Simulation summary

CaLa3GaSi3 (space group Pmm2); DFT (r2SCAN); K_0 62 GPa
PtNiY (space group No. 74); DFT (r2SCAN); reflectivity (450 nm) 56 %; reflectivity (550 nm) 64 %; reflectivity (633 nm) 61 %; reflectivity (650 nm) 60 %
Sc2N (space group No. 166); hybrid DFT (HSE06); computed energy gap 0.00 eV
Ag2P7 (space group No. 12); r²SCAN shifted to the HSE06 gap; computed E_onset − E_g 0.29 eV; energy at which direct absorption first reaches 10 per micrometre 2.17 eV; direct absorption coefficient at 589 nm 7.0 per μm; maximum theoretical PV efficiency for a 0.5-micrometer-thick absorber (direct absorption only) 21.4 %
RhAcBa2O6 (space group No. 12); DFT (r2SCAN); 5f orbital population per Ac atom (occupied states) 0.6; actinium 5f band centre (filled states only, Fermi level at zero) -2.52 eV; 2p orbital population per O atom (occupied states) 4.9; oxygen 2p band centre (filled states only, Fermi level at zero) -2.61 eV
ThCuKSe3 (space group No. 63); r²SCAN+rVV10 shifted to the HSE06 gap; computed E_onset − E_g 0.45 eV; energy at which direct absorption first reaches 10 per micrometre 3.51 eV; direct absorption coefficient at 589 nm 0.00 per μm; maximum theoretical PV efficiency for a 0.5-micrometer-thick absorber (direct absorption only) 5.3 %
La4CBiSb (space group Cmcm); r²SCAN+rVV10; electric field gradient (EFG) V_zz at carbon nuclei 1.47 ×10²¹ V/m²; EFG asymmetry parameter η at the C site 0.03; electric field gradient (EFG) V_zz at bismuth nuclei -10.6 ×10²¹ V/m²; EFG asymmetry parameter η at the Bi site 1; magnitude of C_Q(Bi) 109 MHz; position of the highest-frequency peak in the bismuth NQR spectrum 16.5 MHz
Al4ZrSc5 (space group No. 123); DFT (r2SCAN); closest Sc–Al contact distance 2.92 Å; closest Sc–Zr contact distance 3.17 Å
Sn2ZnF6 (space group No. 14); DFT (r2SCAN); second-order elastic constant C46 2.9 GPa
AlVB4 (space group No. 191); DFT (r2SCAN); L* 79; a* -3; b* 6; C* value in CIELAB color space 7
Ca2Cu3AgSb4 (space group P-4m2); DFT (r2SCAN); average Bader volume per Ca atom 15.4 Å^3; average Bader volume per Cu atom 17.0 Å^3; average Bader volume per Ag atom 21.3 Å^3; average Bader volume per Sb atom 30.2 Å^3
TiMn2Fe (space group F-43m); DFT (r2SCAN); DOS(E_F) 0.14 per eV per atom
Ir4YLaSi4 (space group No. 123), Mössbauer signal from 193Ir nuclei; DFT (r2SCAN); Ir isomer shift δ (vs. Ir metal) -0.09 mm/s
VCuAgO4 (space group No. 82); hybrid DFT (HSE06); maximum absolute local magnetic moment on Cu (atomic-sphere integration) 0.73 μB [measured: VCuAgO4 (Pnma): ordered moment = 0.13 μB (for Cu, 0.13 K, neutron powder diffraction)]
Rb2Mg2InCl7 (space group I4/mmm); r²SCAN+rVV10; closest Mg–Cl contact distance 2.47 Å; closest Rb–Cl contact distance 3.24 Å; closest In–Cl contact distance 3.47 Å
Sr2NiPt4Sb3 (space group P-4m2); DFT (r2SCAN); bulk resistivity times mean free path along the axis where the product is largest 40.3 ×10⁻¹⁶ Ω m²; current spin polarization 26 %